| crystal | symmetry | system | measured | functional | remark | result |
|---|---|---|---|---|---|---|
| Sc₄AlGaN₆ | C2/m, no. 12 | - | - | PBEsol | - | directional harmonic mean hole mass ⟨1/m_h*⟩⁻¹ 0.432 m_e; G_VRH 142.9 GPa; Young's modulus (Voigt–Reuss–Hill average) 351.6 GPa; highest Γ-point phonon frequency of the simulation cell 659.9 cm^-1; mixing enthalpy with respect to Immm Sc₂AlN₃ and Immm Sc₂GaN₃ -1.024 meV/atom; polycrystalline Poisson's ratio ν (Hill average) 0.230 |
| TaPbSeS | P31m | - | - | MS2 | doubtful: it includes the strain energy of another functional's geometry | mixing enthalpy with respect to P6̄m2 TaPbSe₂ and P6̄m2 TaPbS₂ 0.241 meV/atom |
| GaAlB₂N₄ | P3m1, no. 156 | (112̄0) surface, 7.2 Å slab | - | AM05 | doubtful: it includes the strain energy of another functional's geometry | surface energy per unit area 1.04 J/m² |
| CuSn₄ | Ccce, no. 68 | (110) surface, 8.5 Å slab | - | PBE | - | surface energy per unit area 0.39 J/m² |
| CoNiSi₄ | R3̄m, no. 166 | (112̄0) surface, 3.8 Å slab | - | PBE | - | surface energy per unit area 1.45 J/m² |
| SrPd₂BiP | I4mm, no. 107 | (110) surface, 4.4 Å slab | - | r2SCAN+rVV10 | - | N(E) within ~0.2 eV of E_F 0.509 states/eV per atom |
| Sr₃CdFe₂O₆ | C2/m, no. 12 | - | - | vdW-DF-cx | - | average volume per atom 13.9 Å³ per atom |
| In₄AlAs₂Sb₃ | Cm, no. 8 | neutral Sb-on-As antisite (next to 3 Al and 1 In), pure-element reservoirs, 30-atom supercell | - | PBEsol | - | formation energy 0.12 eV |
| pyrite-type PdSe₂ | - | (111) surface, 7.2 Å slab | PdSe2 (puckered pentagonal layered, Pbca): work function 4.88 eV (film, 20 layers, Kelvin probe force microscopy) | PBEsol | - | WF 5.47 eV |
| cubic RbCdF3 | Pm-3m | neutral Cd interstitial, 40-atom cell, from the pure elements | - | PBEsol | - | formation energy 2.86 eV |
| LiMg7 | P-6m2 | Zr substituting for Li, 25% Zr | - | r2SCAN | - | a 6.354 Å; c 5.093 Å; mean dopant–neighbour distance over the 12 closest atoms 3.147 Å; per-atom volume change ΔV/V_0 0.734 % |
| Bi₂BrCl₂I₃ | - | atomically thin sheet | - | LAK | doubtful | ionization energy 7.05 eV |
| Sc2AlN3 | Cmc21 | (100) surface, 16.0 Å film | - | TPSS | - | CBM depth below vacuum 1.56 eV |
| Au₄Br₃Cl | Imm2, no. 44 | - | - | PBEsol | - | electron effective mass m* 0.17 m_e |
| Nb₃SnS₈ | - | atomically thin sheet | - | PBEsol | - | WF 5.46 eV |
| Ti₅NbC₃N₃ | Cm, no. 8 | Se dopant on a N site (next to 2 Nb and 4 Ti), 16.7% Se doping | - | PBEsol | - | N(E) within ~0.4 eV of E_F 0.340 states/eV per atom |
| wurtzite MgO | P6₃mc, no. 186 | (101̄0) surface, 17.2 Å slab | - | PBEsol | - | mean distance to the closest neighbouring atom 1.948 Å; slab thickness d between the centres of the outermost atoms 15.12 Å; min. internuclear distance 1.887 Å |
| WMoSe₄ | Pmma, no. 51 | - | - | PBE+D3(BJ) | - | average volume per atom 19.8 Å³ per atom |
| Sr3Ca3Nb2O8 | Fmmm | - | - | PBEsol | - | formation enthalpy -2.36 eV atom⁻¹ |
| RuNiSi₂ | P2₁, no. 4 | (001) surface, 9.1 Å slab | - | PBE | - | WF 4.36 eV |
| Li₂Mg | I4/mmm, no. 139 | - | - | PBE | doubtful: the cell and its end members may not have kept one structure | mixing energy relative to Mg and Li in the P63/mmc structure -44.57 meV/atom |
| LuTaO4 | Cmmm | - | LuTaO4 (P2/c): volume 11.92 Å³/atom (diffraction) | PBEsol | - | average volume per atom 12.8 Å³ per atom |
| Ta5NbC3 | Cm | V substituting for Ta (site 1 of 5), 20% V | - | PBEsol | - | N(E) within ~0.4 eV of E_F 0.396 states/eV per atom |
| In₂SeS | R3m, no. 160 | atomically thin sheet, layer number N = 1 | - | r2SCAN+D3(BJ) | doubtful | ionization energy 6.56 eV |